First-principles data

compound & symmetry & case & method & remark & result & lab value \\
\hline
LuYOsZn & F-43m & - & PET-MAD-S 1.6 (machine-learned potential) & - & min. optical phonon freq. at Γ (imag. as negative) 97.04 1/cm & - \\
GeZrTiO$_6$ & No. 156 & - & SevenNet-0 (machine-learned potential) & without LO-TO splitting & highest-frequency Γ mode without LO–TO splitting 601 1/cm & - \\
Fe$_3$Y & No. 166 & uniaxially strained by -0.75% along [0001] & r²SCAN & - & atomic volume 15.7 Å3/atom & - \\
MgSiO3 & Pbcn & -2.4% biaxial strain in the (001) plane & LDA & - & atomic volume 10.1 Å3/atom & unstrained MgSiO3 (Pbcn): volume 10.75 Å³/atom (diffraction) \\
Janus SnSSe & No. 156 & +0.5% equibiaxial strain in (0001) & PBE+D3(BJ) & - & perpendicular strain ε$_⊥$ along the (0001) normal -0.519 % & - \\
CuAu-ordered Ga$_2$PAs & - & +2% equibiaxial strain in (100) & GFN1-xTB (tight binding) & - & E$_{strained}$ − E$_{unstrained}$ 7.121 meV per atom; mean in-plane stress σ$_∥$ (positive = tensile) 2.427 GPa & - \\
CoPd & Pm & +4.5% shear strain between [001] and [010] & PBEsol & - & magnetic moment 1.07 Bohr magnetons per atom & unstrained CoPd (alloy, Fm-3m): saturation moment per atom 1.165 μB (magnetic induction) \\
InBi$_2$SbTe$_6$ & - & nanosheet & PBEsol & - & unit cell dimension a 4.286 Å; unit-cell parameter b 7.428 Å; mean distance to the closest neighbouring atom 2.988 Å; z$_{max}$ − z$_{min}$ of the atomic positions 7.362 Å & - \\
Cd3HgSTe3 & Imm2 & - & MACE-MPA-0 (machine-learned potential) & - & Hill-averaged shear modulus G$_H$ 12.81 GPa; E$_{VRH}$ 34.39 GPa; highest Γ-point phonon frequency of the simulation cell 229.8 1/cm; ΔE vs. R3m order 0.964 meV per atom; Poisson's ratio from the Hill-averaged bulk and shear moduli 0.342; v$_L$ (polycrystal) 3.025 km/s & - \\
AlNiZrHf & No. 216 & - & PBEsol & - & DOS within ~0.2 eV of E$_F$ 1.677 states/eV per atom; mean Fermi velocity ⟨v$_F$⟩ 2.065 10⁵ m/s & - \\
ZrHfO$_4$ & No. 65 & +6.75% [100]/[010] shear strain & SevenNet-l3i5+D3(BJ) (machine-learned potential) & without LO-TO splitting & highest-frequency Γ mode without LO–TO splitting 772 1/cm & - \\
Mg3Zn2Cd3S8 & Pm & - & PBE & - & computed smallest direct gap 1.866 eV & - \\
V$_4$Cu$_2$O$_{11}$ & No. 12 & - & PBE & - & density 4.321 g/cm³; mean distance to the closest neighbouring atom 1.752 Å; unit cell dimension a 14.95 Å; unit-cell parameter b 3.461 Å; lattice constant c 9.004 Å; lattice angle β of the conventional cell 123.3 degrees & - \\
NiCoSi$_2$ & No. 31 & - & GFN1-xTB (tight binding) & - & atomic volume 12.8 Å3/atom & - \\
SiGe & No. 119 & - & SCAN & - & DOS within ~0.2 eV of E$_F$ 0.344 states/eV per atom; mean Fermi velocity ⟨v$_F$⟩ 13.89 10⁵ m/s & - \\
SiZr2TiO8 & C2/m & - & MACE-MPA-0 (machine-learned potential) & - & min. optical phonon freq. at Γ (imag. as negative) -137.8 1/cm & - \\
Pb$_5$Se$_2$Te$_3$ & No. 12 & +0.5% equibiaxial strain in (001) & PBEsol & - & atomic volume 31.7 Å3/atom & - \\
OsMg$_2$H$_6$ & No. 225 & - & PBEsol & - & min. optical phonon freq. at Γ (imag. as negative) 180.6 1/cm; average high-frequency dielectric constant 5.216 & - \\
MoWS$_4$ & - & nanosheet, uniaxial strain ε$_{xx}$ = -0.75%, x ∥ shortest lattice vector & PBE & - & VBM depth below vacuum 5.80 eV & - \\
PtBi2 & P31m & - & PBEsol & doubtful: it includes the strain energy of another functional's geometry & ΔH$_f$ -0.23 eV/atom & - \\
ZrHf$_2$S$_2$Se$_4$ & - & nanosheet, in-plane uniaxial ε = +1.5%, ⊥ shortest lattice translation & LDA & doubtful & E$_{vac}$ − E$_{CBM}$ 5.19 eV & - \\
Mg4Zn3O7 & R-3m & - & r²SCAN & - & unit cell dimension a 2.993 Å; lattice constant c 51.33 Å; density 5.072 g/cm³; mean distance to the closest neighbouring atom 2.112 Å; minimum first-shell coordination distance d$_{min}$ of Mg 2.095 Å; longest Mg bond length in the first coordination shell 2.111 Å & - \\
wurtzite CdSe & No. 186 & - & PBE & - & Hill-averaged shear modulus G$_H$ 14.59 GPa; E$_{VRH}$ 39.51 GPa; C11 65.83 GPa; C12 37.88 GPa; C13 31.16 GPa & shear modulus 15.3 GPa, Young's modulus 50 GPa, C11 74 GPa (hexagonal, class 6mm), C12 46.09 GPa (wurtzite, single crystal, 298 K, adiabatic), C13 39.4 GPa \\
SnNbBa$_2$O$_6$ & No. 123 & (110) plane strained biaxially by +1.6%, remaining dimensions unchanged & revTPSS & - & DOS within ~0.2 eV of E$_F$ 0.108 states/eV per atom & - \\